Formula & Symmetry & Case & Method & Remark & Result & measured \\
\hline
4H-carborundum & - & native carbon interstitial complexed with boron incorporated on the carbon sublattice (C$_\text{i}$–B$_\text{C}$), energetically preferred configuration in each charge state & DD-r2SCAN & not checked against measurements & lowest principal value of the defect elastic dipole, q = -1, Fermi energy at the valence-band maximum (expansion positive) 16.3 eV; intermediate principal value of the elastic dipole tensor (positive = expansive) for charge state -1, Fermi level at the VBM 22.6 eV; largest elastic dipole eigenvalue at charge -1, Fermi energy at the valence-band maximum (positive if the lattice expands) 29.0 eV & - \\
β-trisilicon tetranitride & - & phosphorus incorporated on the silicon sublattice complexed with oxygen incorporated on the nitrogen sublattice (P$_\text{Si}$–O$_\text{N}$), q = -2, point group C1 & RPBE at r2SCAN's lattice & - & ⟨d(O–Si)⟩ over 2 Si neighbors of the defect O 1.642 Å & - \\
rutile TiO2 with 1 Ba for Ti and 2 F for O in 16 formula units & - & lowest arrangement found, stress-free, space group P1, the ideal rutile cell's axes a ≤ b & GGA-PBEsol & not checked against measurements; the rutile cell is partly reconstructed; the rutile cell can't hold a distortion that may lower it; undoped rutile TiO2 comes out much too soft; includes local shifts around the defects & average Ti polar off-centering along a 0.007 Å; average Ti polar off-centering along b 0.074 Å; mean Ti polar displacement along the c axis 0.043 Å & - \\
HfCl$_4$ adsorbate on bixbyite Y$_2$O$_3$(111) bearing 3.1 bridging F per nm² from fluorination & - & associative (non-dissociative) adsorption at 0.52 nm⁻² & RPBE-D3//r2SCAN+rVV10 & not checked against measurements; partly dissociated, with a bond stretched by over 18% & adsorption energy, negative when adsorption is favourable -2.17 eV & - \\
interstitial F in amorphous Ga-Zn oxide (Ga:Zn = 1:2) & - & at a site where it rests at charge -1 as a fluoride ion, with F bonded to Ga at 2.01 Å, Ga at 2.11 Å, Zn at 2.28 Å, Fermi level at the conduction band minimum, against ½F2 & HISS & a learned potential made the glass; not checked against measurements; one site in one model & formation energy of the defect in the -1 charge state -3.34 eV & - \\
Ti(cyclo[CCHCHCHCH])Cp adsorbed on Al-terminated Al3Ti(110) & - & - & rev-vdW-DF2 & this method missed its lab check & ΔE$_f$ (vs. Ti(s), CH$_4$(g), H$_2$(g)) 9.44 eV & - \\
monoclinic (P21/c) ZrO2 with Ni on 3.12% of the cation sites and compensating vacancies on 1.56% of the O sites & - & stress-free, one quasi-random Zr31NiO63 cell & HSE & not checked against measurements & theoretical E$_{gap}$ (counting any defect levels) 4.57 eV & - \\
amorphous indium gallium zinc oxide with an atomic ratio of In:Ga:Zn = 3:2:1 & - & In atom (neighbours O at 2.01, 2.14, 2.20 and 2.22 Å; H at 1.85 Å; nearest metal Ga at 2.86 Å; 1.85 Å from the defect) at an O vacancy holding one H (charge +1; as H on metal; the missing O was bonded to 3 In and 1 Ga; nearest metals In at 1.9 Å, In at 2.2 Å, In at 2.6 Å, Ga at 2.7 Å and In at 3.8 Å) & HSE06 on r2SCAN geometries & such values missed their lab check, which had only other elements; a learned potential made the glass & ¹¹⁵In quadrupolar coupling constant C_Q 150 MHz; η$_Q$ 0.65 & - \\
clean TiSi$_2$(001) with the C54 structure & - & MoO2Cl2 adsorbed on a full inhibitor layer of (dimethylamino)trimethylsilane (bound by SiMe3(NMe2) → SiC3H9* + C2H6N*; 1.3 per nm²), less one molecule per cell,, 1.57 nm² surface unit cell & transition-state theory on rev-vdW-DF2//r2SCAN+rVV10 & not checked against measurements; its electronic state is in doubt; the slab has a lower form; with estimated vibrations & Arrhenius activation energy of molecular desorption at 400 °C 4.95 eV; log10 of the molecular desorption rate constant in s⁻¹ at 250 °C -29.9; log10 of the molecular desorption rate constant in s⁻¹ at 400 °C -19.2; log10 of the molecular desorption rate constant in s⁻¹ at 550 °C -12.5 & - \\
hydroxyl-terminated β-Ga$_2$O$_3$(010), 5.8 terminal OH and 5.8 bridging OH per nm² & - & reaction O-H* + InMe2(dmp) → O-InMe(dmp)* + CH4 (first ligand exchange; dmp = 3-dimethylaminopropyl), surface cell area 1.37 nm² & r2SCAN+rVV10 & - & Bader charge of reacting H (TS) 0.53 e; Bader charge of reacting In (TS) 1.39 e; Bader charge of reacting C (TS) -0.46 e & - \\
an O vacancy near the interface of amorphous Al2O3 on bixbyite In2O3(001) & - & 0.0 Å into the amorphous Al2O3 from interface 2, total charge 0, reaction: the O vacancy + H2 → 2 H on its cations & r2SCAN+rVV10 & one path at one site in one model; not checked against measurements & forward activation energy 0.30 eV; reverse activation energy 0.67 eV; ΔE$_{rxn}$ -0.37 eV & - \\
zinc-blende GaP & F-43m & interstitial Si, charge +2 & r²SCAN & - & d_Si–P (4 nearest P) 2.36 Å; radial force constant k$_r$ between Si and each of its 4 nearest P neighbours 3.7 eV/Å²; d_Si–Ga (6 nearest Ga) 2.90 Å; radial force constant k$_r$ between Si and each of its 6 nearest Ga neighbours 2.5 eV/Å² & - \\
gaseous FeOCl2⁻ & - & sextet, anion of: dichlorooxoiron & ωB97M-V//ωB97X-D3(BJ) & the quartet is spin-contaminated, so the true gap may differ much & ΔE$_{elec}$ (quartet − sextet) 0.25 eV & - \\
bare Cu(111) & - & reaction C6H4N3* + H2O → benzotriazole + OH* at a full inhibitor layer of benzotriazole (bound by benzotriazole → C6H4N3* + ½ H2; 4.7 per nm²), 1.48 nm² cell & rev-vdW-DF2//r2SCAN+rVV10 & r2SCAN+rVV10 missed its lab check on layers' densities and losses & ΔE‡ relative to the separated reactants -0.27 eV; reaction energy to the adsorbed products, relative to the separated reactants -0.32 eV & - \\
Al$_{21}$Pt$_8$ & I4$_1$/a & - & r2SCAN+rVV10//rev-vdW-DF2 & - & formation energy from the elements -0.79 eV per atom & formation enthalpy = -2088 kJ/mol (quoted from the de Boer and Pretorius compilations) \\
elementary step CH$_2$CH* + * → CH$_2$* + CH* on Mo(110) & - & - & harmonic transition-state theory on rev-vdW-DF2 & this method missed its lab check on barriers; the barrier may be far too high, as the path may not begin at the reactant's lowest pose; only an estimate, as no saddle converged & log10(k$_f$/s⁻¹) at 200 °C 4.0; log10(k$_f$/s⁻¹) at 300 °C 5.7; log10(k$_f$/s⁻¹) at 400 °C 6.8; log10(k$_{rev}$/s⁻¹) at 300 °C, per site at unit coverages 0.6 & - \\
amorphous AlF3 & - & ligand transfer F* + AlCl(CH3)2 → Cl* + AlF(CH3)2, which hands Cl to a top Al atom (originally bonded to 5 F), 1.39 nm² cell & ωB97M-V//r2SCAN+rVV10 & not checked against measurements; one site of one small amorphous model & adsorption energy before reaction (negative if bound) -2.06 eV; reaction energy from the separated reactants to the separated products 0.08 eV; energy of reaction from the isolated reactants to the adsorbed products, without desorption -1.22 eV; desorption energy of the product molecule 1.30 eV & - \\
dimerized Si(100) (2×1) with a monolayer of H, one on each dimer atom & - & C atom (in C6H15O3Si; bonded to 3 H and C; one of 3 alike) of the adsorbed product of the step Si-H* + Si(OEt)4 → Si-Si(OEt)3* + EtOH, areal coverage of 0.85 per square nanometer & r2SCAN ΔSCF on r2SCAN+rVV10 geometries & its lab check passed, but had no case like this; the product may have lower forms & E$_B$(C 1s) (adsorbate-free surface E$_{vac}$ = 0, calibrated to one experimental line) 289.81 eV & - \\
I atom elimination from PO$_2$I upon gas-phase electron capture to leave the PO$_2$⁻ anion & - & - & PBE0-D3(BJ)//ωB97X-D3(BJ) & not checked against measurements & thermochemical threshold E$_{th}$(0 K) -0.99 eV & - \\
aqueous conversion of [Mn(C3H2O4)(H2O)4] (octahedral, sextet, ligand bound by 2 carboxyl O) to [Mn(C3H2O4)(H2O)5] (octahedral, sextet, ligand bound by 1 carboxyl O) & - & balanced by liquid water; ligand, in any protonation state: malonate & r2SCAN-D4/SMD//B3LYP-D4 with no outer waters & not checked against measurements & standard Gibbs energy change (ΔG°, 25 °C) 16.2 kJ mol⁻¹ & - \\
monoclinic hafnium(IV) oxide & - & missing oxygen atom (v$_\text{O}$), oxygen site having 4 hafnium neighbours, mean distance 2.20 Å, excess of spin-up over spin-down worth 1 μB at charge +1 and 0 μB at charge 0, charge +1 relaxed to a metastable form & DD-r2SCAN & such values missed their lab check & vertical transition energy for radiative electron capture, initial charge state +1 1.37 eV; vertical electron photoionization energy of the defect in charge state 0 3.42 eV & - \\
vacancy-compensated Sr-doped Pca2₁ HfO$_2$, Sr on 3.12% of cation sites and vacancies on 1.56% of O sites & - & (111) film, -2% biaxial strain, one Hf$_{31}$SrO$_{63}$ SQS & r2SCAN+rVV10 & not checked against measurements & a lattice parameter 5.198 Å; b 4.986 Å; c-axis lattice parameter 5.031 Å & - \\
Si-terminated TiSi(210) slab with SiHBr$_3$ adsorbed (bulk axes b < c < a) & - & - & detailed balance with unit sticking on rev-vdW-DF2 & this method missed its lab check on binding energies; some starts fell apart, so it may be short-lived & log10 of the thermal desorption rate constant k$_{des}$ in s⁻¹ at 200 °C -1.8; log10 of the thermal desorption rate constant k$_{des}$ in s⁻¹ at 300 °C 1.4; log10 of the thermal desorption rate constant k$_{des}$ in s⁻¹ at 400 °C 3.6 & - \\
reaction of the silicon oxynitride model cluster Si(NH$_2$)$_3$-OSiH$_3$ with aqueous HF$_2$⁻ to break the Si–O bond & - & 3 additional explicit H₂O, etchant at 1 mol L⁻¹, associative reaction path & r2SCAN-D4/SMD//B3LYP-D4 & this method missed its lab check & ΔG$_{PC}$ relative to isolated reactants (T = 25 °C) -21.6 kJ mol⁻¹ & - \\
non-crystalline SiO$_2$ with 4.1 surface OH groups per square nanometer & - & reaction Ru(tmm)(CO)3 → Ru(tmm)(CO)2* + CO (Ru(tmm)(CO)3 = tricarbonyl(trimethylenemethane)ruthenium), 1.45 nm² surface unit cell & rev-vdW-DF2//r2SCAN+rVV10 & r2SCAN+rVV10 missed its lab check on barriers; one patch of a glass that a learned potential made; the saddle may be that of another motion; the slab has a lower form & ΔE‡ relative to the separated reactants 1.09 eV & - \\
gaseous GeCl2(PMe3) & - & name: dichloro(trimethylphosphine)germanium & binary-encounter-Bethe (BEB) theory on Hartree-Fock orbitals with an ωB97M-V threshold & not checked against measurements & total electron impact ionisation cross-section at 70 eV 21.8 Å²; total electron impact ionisation cross-section at 100 eV 20.7 Å²; total electron impact ionisation cross-section at 200 eV 15.9 Å²; total electron impact ionisation cross-section at 500 eV 9.03 Å²; total electron impact ionisation cross-section at 1000 eV 5.40 Å² & - \\
substitutional Al on the Ru site in amorphous Ru$_{46}$W$_{28}$N$_{26}$ & - & sample mean, one value per site & r²SCAN & not checked against measurements; a learned potential made the glass; only 1 site gave a value; sites were chosen for an easy hop of the host's atom & ΔE‡ for the hop into a neighboring Ru vacancy 0.59 eV; activation energy offset from ruthenium self-diffusion by vacancy hopping (migration energy difference minus vacancy binding energy) -0.15 eV & - \\
gaseous BeI2 & - & - & PBE0-D3(BJ) & - & Be-L bond length (L bound through I) 2.159 Å; IAO atomic charge at the Be center 1.34 e; atoms-in-molecules (AIM) charge of the central Be atom 1.62 e & - \\
gas-phase reaction Mo(iBu)Cl5 → MoCl5 + iBu & - & - & a collision-limit estimate on ωB97M-V//PBE0-D3(BJ) & not checked against measurements; unsure, as CCSD(T) disagrees; at the collision or kT/h limit & upper bound on log10(k∞/s⁻¹) at 200 °C 13.0; upper bound on log10(k∞/s⁻¹) at 300 °C 13.1 & - \\
reaction CH$_3$NCCH$_2$* + O* → CH$_3$NCCH* + OH* on the Ru(10$\bar{1}$1) surface & - & - & rev-vdW-DF2 & not checked against measurements & reaction energy with each species adsorbed separately 0.30 eV & - \\
*CH$_3$CH$_2$CH$_2$ → *CH$_3$CHCH$_2$ + *H on TaSi$_2$(10$\bar{1}$2) (Si-terminated) & - & - & harmonic transition-state theory on RPBE//rev-vdW-DF2 & - & log10(k$_f$/s⁻¹) at 200 °C 1.2; log10(k$_f$/s⁻¹) at 300 °C 3.2; log10(k$_f$/s⁻¹) at 400 °C 4.6; log10(k$_{rev}$/s⁻¹) at 300 °C, per site at unit coverages 7.7 & - \\
surface reaction BH$_3$* → BH$_2$* + H* over Rh(111) in the presence of 1.3 adsorbed acac groups per nm² & - & 1.57 nm² cell, acac: acetylacetonate & harmonic transition-state theory on r2SCAN+rVV10//rev-vdW-DF2 & the same calculation in rev-vdW-DF2 missed its lab check on clean surfaces' barriers; a bond is so stretched that an adsorbate may be little more than its pieces; the slab's lower magnetic state isn't used & log10(k$_{rev}$/s⁻¹) at 300 °C, per site at unit coverages 10.9 & - \\